Q: What does DFT (r2SCAN) give for PtLi₂Cs₂O₄ in #12 (remark: without LO-TO splitting)?
A: The highest zone-center phonon is 714 cm-1.

Task: estimate the DFT-PBEsol result for Rh₄Cr in #87 (+0.5% axial strain in the [100] direction) (remark: without LO-TO splitting).
Answer: highest zone-center phonon 232 cm-1

Task: estimate the DFT-PBEsol result for Ca₂TeCl₂ in #164 (remark: without LO-TO splitting).
Answer: highest zone-center phonon 225 cm-1

Task: estimate the HSE06+D3(BJ) result for CdTa₂Cl₆ in #12 (remark: without LO-TO splitting).
Answer: highest zone-center phonon 366 cm-1

Task: estimate the DFT-PBEsol result for LuSr₂AsO₆ in #12 (remark: without LO-TO splitting).
Answer: highest zone-center phonon 768 cm-1

Q: What does PET-OMat-S (machine-learned potential) give for Cu₄AgTi in #216 (remark: without LO-TO splitting)?
A: The highest zone-center phonon is 350 cm-1.

Task: estimate the rVV10 result for AgNCO in #11 (+2% isotropic strain within the (001) plane) (remark: without LO-TO splitting).
Answer: highest zone-center phonon 2150 cm-1
Experiment gives unstrained AgNCO (P21/m) a highest zone-centre phonon of 2152 cm⁻¹ (powder, FT-IR absorption).

Task: estimate the DFT-PBEsol result for VB2 in P63/mmc (remark: without LO-TO splitting).
Answer: highest zone-center phonon 1013 cm-1

Task: estimate the MACE-MPA-0 (machine-learned potential) result for GaNiV in #107 (remark: without LO-TO splitting).
Answer: highest zone-center phonon 243 cm-1

Q: What does SevenNet-0 (machine-learned potential) give for CdCaSi₂N₄ in #82 (remark: without LO-TO splitting)?
A: The highest zone-center phonon is 847 cm-1.

Q: What does hybrid DFT (HSE06) give for A15 V3Pt in Pm-3n (+1.6% biaxial strain in the (001) plane) (remark: without LO-TO splitting)?
A: The highest zone-center phonon is 289 cm-1.

Q: What does SevenNet-0 (machine-learned potential) give for TiZnTeO₆ in #149 (remark: without LO-TO splitting)?
A: The highest zone-center phonon is 624 cm-1.

Q: What does DFT-PBEsol give for In4GaP2Sb3 in R3m (remark: without LO-TO splitting)?
A: The highest zone-center phonon is 331 cm-1.

Q: What does DFT-PBEsol give for ScGaAlN3 in P3m1 (remark: without LO-TO splitting)?
A: The highest zone-center phonon is 703 cm-1.

Task: estimate the HISS result for Sn₂AuInCu₂ in #115 (remark: without LO-TO splitting).
Answer: highest zone-center phonon 184 cm-1

Q: What does HSE06+D3(BJ) give for ThSe₂Cl₂ in #12 (-3% isotropic strain within the (001) plane) (remark: without LO-TO splitting)?
A: The highest zone-center phonon is 305 cm-1.